Calculated properties

We ran WC on bcc tungsten and found that its bulk modulus K is 322 GPa. In the lab, it shows a bulk modulus of 314.5 GPa (polycrystal, adiabatic).

We ran SevenNet-l3i5+D3(BJ) (machine-learned potential) on AlNO4 (space group P3221) and found that its bulk modulus K is 74 GPa.

We ran DFT-PBEsol on Ir3Pd (space group Pm-3m, #221) (keeping the Ni3Pd lattice) and found that its bulk modulus K is 846 GPa.

When cubic strontium zirconate (space group Pm-3m, #221) is calculated with DFT-PBE, the bulk modulus K is 152 GPa. As measured, SrZrO3 (Pnma) has a bulk modulus of 157 GPa (powder, quoted from McKnight et al. and Knight and Bull).

We ran DFT-PBEsol on CdZn3O4 (space group P-43m, #215) and found that its bulk modulus K is 134 GPa.

When indium antimonide-I is calculated with DFT-PBEsol, the bulk modulus K is 43 GPa. As measured, it has a bulk modulus of 47 GPa (zincblende).

We ran DFT-r2SCAN on SnGe (space group P63/mmc) and found that its bulk modulus K is 57 GPa.

We ran MACE-MPA-0 (machine-learned potential) on Hf3VCN3 (space group Amm2, #38) and found that its bulk modulus K is 251 GPa.

We ran DFT-PBEsol on Cu3Au-type Pt3Zn and found that its bulk modulus K is 248 GPa.

When K3As (space group P63/mmc) (on the lattice of K3P) is calculated with PET-OMAD-S+D3(BJ) (machine-learned potential), the bulk modulus K is 20 GPa.

When ScSbSe2Te (space group R3m, #160) is calculated with PET-OMat-S+D3(BJ) (machine-learned potential), the bulk modulus K is 45 GPa.

When InAlO3 (space group R3c, #161) is calculated with MACE-MPA-0 (machine-learned potential), the bulk modulus K is 167 GPa.

When ThC (thorium monocarbide) (space group Fm-3m, #225) (keeping the ThN lattice) is calculated with rVV10, the bulk modulus K is 180 GPa. Experimentally, unstrained ThC (Fm-3m) has a bulk modulus of 125 GPa.

When bcc indium is calculated with DFT-PBE, the bulk modulus K is 33 GPa. As measured, In (I4/mmm) has a bulk modulus of 41 GPa (298 K).

When TaMoO4 (space group P-421m) is calculated with PET-OMat-S (machine-learned potential) (remark: doubtful: it relaxed to a cell whose proportions differ from the given one's by over 8%), the bulk modulus K is 204 GPa.

When PdTe2 (space group Pa-3) is calculated with SevenNet-0 (machine-learned potential), the bulk modulus K is 70 GPa. In experiments on PdTe2 (trigonal layered CdI2-type, P-3m1), the bulk modulus is 62.9 GPa (powder, 300 K, high-pressure XRD).

We ran Stillinger-Weber (force field) on CdZnSSe (space group Pmm2) and found that its bulk modulus K is 69 GPa.

When In2Ga2P3Sb (space group Amm2) is calculated with DFT-PBEsol, the bulk modulus K is 64 GPa.

We ran PET-MAD-S 1.6 (machine-learned potential) on CdPd2 (space group Fd-3m, #227) and found that its bulk modulus K is 121 GPa.

When SnSi2 (space group P3m1, #156) is calculated with GFN1-xTB (tight binding), the bulk modulus K is 67 GPa.

When Ga2AlPAs2 (space group Pm, #6) is calculated with GFN1-xTB (tight binding), the bulk modulus K is 57 GPa.

We ran DFT-PBEsol on rock-salt hafnium nitride and found that its bulk modulus K is 294 GPa. Measurements on it find a bulk modulus of 306 GPa (rock salt, from single-crystal elastic constants).

We ran PET-OMat-S (machine-learned potential) on Ag3Cu3Sn2 (space group Pm, #6) and found that its bulk modulus K is 86 GPa.

When Li2MgBi (space group P4/mmm, #123) is calculated with PET-OMAD-S (machine-learned potential), the bulk modulus K is 31 GPa.